Simulation summary

Compound & Symmetry & System & experimental value & Method & Remark & Result \\
\hline
Na4O5U & I4/m & +2.25% strain along the [001] axis, no transverse cell relaxation & - & r2SCAN0 & - & theoretical lowest direct bandgap 5.118 eV \\
O11P4Ta2 & P-1 & - & - & HSE12s & - & theoretical energy gap 3.4 eV \\
Ag2InRh3 & P4/mmm & - & - & DFT (r2SCAN) & - & density 11.11 g/cm³; average distance from each atom to its closest neighbor 2.729 angstrom; length of lattice vector a 3.182 angstrom; lattice parameter c 9.434 angstrom; average Ag-site bond length (14 nearest neighbors) 2.929 angstrom \\
ordered In0.4Al0.6N & C2/m & -1% equibiaxial strain in (001) & - & DFT (PBEsol) & - & atomic volume 10 Å3/atom \\
Ca2LaBiO6 & R-3 & - & - & DFT (r2SCAN) & - & C33 158.0 GPa; C44 55.99 GPa; Voigt-Reuss-Hill Poisson ratio ν_VRH 0.285; longitudinal acoustic velocity (polycrystalline average) 5.812 km s⁻¹; shear sound speed (polycrystalline) 3.189 km s⁻¹; elastic Debye temperature θD 424.8 K \\
Sr3Ru2O7 & I4/mmm & -2.4% biaxial strain in the (001) plane & - & AM05 & - & total magnetic moment per atom 0.0 Bohr magnetons per atom \\
C40 MoSi2 & - & -1% axial strain in the [11-20] direction & - & hybrid DFT (HSE06) & - & theoretical lowest direct bandgap 1.114 eV; median optical transition energy 4.258 eV; strain energy 1.843 meV atom⁻¹; tension-positive uniaxial stress -4.347 GPa \\
PtS4Zr & P-1 & - & - & MACE-MPA-0+D3(BJ) (machine-learned potential) & - & Voigt–Reuss–Hill shear modulus 16.09 GPa; polycrystalline Young's modulus (Hill) 42.52 GPa; frequency of the highest optical mode at Γ in the computed cell 328.9 cm-1; relative energy vs. P2/m ordering -33.09 meV atom⁻¹; Voigt-Reuss-Hill Poisson ratio ν_VRH 0.321 \\
Al4Fe2Mn & R-3m & pressurized to 5 GPa & - & DFT (PBEsol) & doubtful & volume change -3.391 % \\
Ag7Ge & Fm-3m & - & - & DFT (r2SCAN) & - & near-Fermi-level density of states (DOS, window half-width ≈ 0.2 eV) 0.260 states/eV per atom \\
GeNiSiZr2 & C2/m & -2.4% equibiaxial strain in (001) & - & SevenNet-l3i5 (machine-learned potential) & - & atomic volume 16 Å3/atom \\
LuNi2Si3 & I4/mmm & - & - & DFT (r2SCAN) & - & density 7.162 g/cm³; average distance from each atom to its closest neighbor 2.373 angstrom; length of lattice vector a 3.848 angstrom; lattice parameter c 23.59 angstrom; average Lu-site bond length (16 nearest neighbors) 2.998 angstrom \\
F4MnNa2 & Fmmm & - & - & DFT (LDA) & doubtful & mh* (harmonic average over directions) 5.165 m_0 \\
Se2Si & P6_3/mmc & - & Se2Si (Ibam): volume = 28.25 Å³/atom (diffraction) & DFT (LDA) & - & atomic volume 20 Å3/atom \\
ordered CdSe0.8Te0.2 & R3m & +1% equibiaxial strain in (11-20) & - & hybrid DFT (HSE06) & - & lattice strain perpendicular to the (11-20) planes -0.937 % \\
In3Te & Imm2 & - & - & DFT (LDA) & - & near-Fermi-level density of states (DOS, window half-width ≈ 0.2 eV) 0.333 states/eV per atom; mean Fermi speed 8.964 10⁵ m/s \\
LaLuO3 & Pnma & (100) biaxial strain, ε∥ = -3.6%, ε⊥ = 0 & - & SevenNet-0 (machine-learned potential) & - & strain energy 39.49 meV atom⁻¹; mean in-plane stress (negative in compression) -12.77 GPa \\
CsRbMgI4 & Cmcm & - & - & PET-MAD-S 1.6 (machine-learned potential) & - & B0 12 GPa \\
BMnW & P4/mbm & constrained to the MoWB lattice & - & DFT (PBEsol) & - & total magnetic moment per atom 0.5 Bohr magnetons per atom \\
BiScTe3 & P-1 & - & - & DFT (r2SCAN) & - & formation energy -0.8 eV per atom \\
AgN2Nb & R-3m & - & - & TM & - & theoretical energy gap 0.7 eV \\
H2KO3PTe & Cm & - & - & MS2 & - & theoretical energy gap 3.6 eV \\
Ga2Ni9Zn & P4/mmm & - & - & DFT (PBEsol) & - & formation energy -0.3 eV per atom \\
La3Cu & Pnma & -0.75% biaxial strain in the (001) plane & - & DFT (PBEsol) & - & atomic volume 29 Å3/atom \\
Ni2SiO4 & Fd-3m & - & Ni2SiO4 (Pnma): ordered moment = 2.08 μB (for Ni, the larger of two sites' moments, at 2 K, by neutron diffraction, on a powder) & DFT (r2SCAN) & - & max. atomic spin moment ms 1.664 μB \\
ClF4NO & I4cm & - & - & r2SCAN50 & - & theoretical lowest direct bandgap 7.591 eV \\
AgAuK2Rb2Sb2 & Pm & - & - & hybrid DFT (HSE06) & - & average Sb-site bond length (2 nearest neighbors) 2.683 angstrom \\
Co2F10Pb & C2 & - & - & PBE+U & - & max. atomic spin moment ms 3.190 μB \\
bromoform (CHBr3) & P6_3 & pressurized to 3 GPa & - & DD-RSH-CAM & - & theoretical energy gap 6.1 eV \\
Ir4Ti3 & I4/mmm & - & - & DFT (r2SCAN) & - & formation energy -0.5 eV per atom \\
MnNi7 & I4/mmm & - & - & MEAM (force field) & without LO-TO splitting & highest Γ-point phonon frequency 316 cm-1 \\
K2AcBiSe4 & P2/m & - & - & r2SCAN-L & - & mh* (harmonic average over directions) 1.030 m_0 \\